Benchmark for C4H5AgN2 (P21/c)

### Volume
| source | value | notes |
|---|---|---|
| r2SCAN+rVV10 | 9.73 Å³/atom | calculated |
| lab | 10.66 Å³/atom | 293 K, diffraction |
| lab | 9.29 Å³/atom | 293 K, diffraction |